Crystal	Space group	Method	Remark	Result	observed
red bronze KMo3O9	C2/m	B3LYP	-	cell parameter a 15.555 Å; b-axis lattice constant 7.662 Å; lattice constant c 6.473 Å; angle β between lattice vectors a and c 92.70 °	-
russellite bismuth tungstate	-	vdW-DF3-opt2	-	cell parameter a 5.462 Å; b-axis lattice constant 16.538 Å; lattice constant c 5.454 Å	a = 5.434, b = 16.432, c = 5.456 Å (296 K, diffraction, on the paper's own axes)
Ag2Nb(S2)(P2S6)	Pnma	r2SCANh	-	cell parameter a 12.403 Å; b-axis lattice constant 26.622 Å; lattice constant c 6.798 Å	a = 12.219, b = 26.372, c = 6.752 Å (diffraction, on the paper's own axes)
Magnéli phase tetratitanium heptoxide	-	BLYP	-	cell parameter a 5.683 Å; b-axis lattice constant 7.014 Å; lattice constant c 7.225 Å; unit cell angle ∠(b, c) 64.27 °; angle β between lattice vectors a and c 71.09 °; interaxial angle gamma 75.06 °	a = 5.593 Å (X-ray diffraction, on the paper's own axes)
grossular (Ca3Al2Si3O12)	-	LAK	-	cell parameter a 11.881 Å	a = 11.851 Å (grossular, synthetic end member)
columbite magnesium niobate	-	HSE06	-	cell parameter a 14.198 Å; b-axis lattice constant 5.710 Å; lattice constant c 5.018 Å	a = 14.188, b = 5.7, c = 5.033 Å (diffraction, on the paper's own axes)
cobalt niobate (CoNb2O6)	Pbcn	B3LYP	-	cell parameter a 14.240 Å; b-axis lattice constant 5.803 Å; lattice constant c 5.084 Å	a = 14.148, b = 5.712, c = 5.045 Å (diffraction, on the paper's own axes)
BiCdO2Cl	P21/m	HSE06	-	cell parameter a 6.243 Å; b-axis lattice constant 4.175 Å; lattice constant c 7.580 Å; angle β between lattice vectors a and c 97.81 °	a = 7.588, b = 4.14, c = 6.059 Å (293 K, powder X-ray diffraction, on the paper's own axes)
Bi4O3(BO3)2	P21/c	PBE	-	cell parameter a 11.302 Å; b-axis lattice constant 6.683 Å; lattice constant c 11.231 Å; angle β between lattice vectors a and c 90.34 °	-
Cu4O3	I41/amd	SCAN	-	cell parameter a 5.784 Å; lattice constant c 9.831 Å	a = 5.837, c = 9.932 Å
BiO(IO3)	Pca21	MS2	-	cell parameter a 5.628 Å; b-axis lattice constant 11.086 Å; lattice constant c 5.710 Å	a = 5.658, b = 11.039, c = 5.748 Å (296 K, diffraction, on the paper's own axes)
Ce3Pd3Bi4	I-43d	vdW-DF-cx	-	cell parameter a 9.913 Å	a = 10.058 Å (cubic Y3Sb4Au3 type, XRD)
KIO4	I41/a	r2SCAN+D4	-	cell parameter a 5.708 Å; lattice constant c 12.392 Å	a = 5.75, c = 12.63 Å (tetragonal)
lithium tungstate-I	-	LAK	-	cell parameter a 14.343 Å; lattice constant c 9.558 Å	a = 14.361 Å (trigonal, 300 K, powder XRD)
tetragonal diplatinum silicide	-	RPBE	-	cell parameter a 3.991 Å; lattice constant c 6.046 Å	a = 3.93, c = 5.91 Å (tetragonal)
aluminum (Al)	Fm-3m	HSE06+D3	-	cell parameter a 3.946 Å	a = 4.05 Å (fcc, 298 K, X-ray diffraction)
δ-aluminum oxyhydroxide	Pmn21	r2SCAN	-	cell parameter a 2.830 Å; b-axis lattice constant 4.221 Å; lattice constant c 4.710 Å	a = 2.83 Å (single crystal, 295 K, single-crystal X-ray diffraction, on the paper's own axes)
copper oxysulfate (Cu2O(SO4))	C2/m	BLYP	-	cell parameter a 9.649 Å; b-axis lattice constant 6.548 Å; lattice constant c 8.082 Å; angle β between lattice vectors a and c 124.59 °	a = 9.355, b = 6.312, c = 7.628 Å (monoclinic dolerophanite, C2/m setting, x-ray diffraction, on the paper's own axes)
CuSiO3·H2O	R-3	revTPSS	-	cell parameter a 14.679 Å; lattice constant c 7.782 Å	a = 14.61, c = 7.8 Å (dioptase (phenacite type))
B2 HfCo	-	rev-vdW-DF2	-	cell parameter a 3.124 Å	a = 3.164 Å (diffraction)
A15 V3Ir	Pm-3n	BLYP	-	cell parameter a 4.838 Å	a = 4.785 Å (Cr3Si type)
SmBiW2O9	Pnma	r2SCAN+rVV10	-	cell parameter a 32.282 Å; b-axis lattice constant 5.644 Å; lattice constant c 3.987 Å	a = 32.38, b = 5.664, c = 3.996 Å (293 K, diffraction, on the paper's own axes)
ThSi	Pnma	revTPSS	-	cell parameter a 7.936 Å; b-axis lattice constant 4.085 Å; lattice constant c 5.858 Å	a = 7.88, b = 4.15, c = 5.89 Å (diffraction, on the paper's own axes)
tolbachite (copper(II) chloride)	-	revTPSS	it relaxed far from the starting structure	cell parameter a 6.988 Å; b-axis lattice constant 3.295 Å; lattice constant c 8.657 Å; angle β between lattice vectors a and c 121.42 °	a = 6.904, b = 3.3, c = 6.824 Å (298 K, powder X-ray diffraction, on the paper's own axes)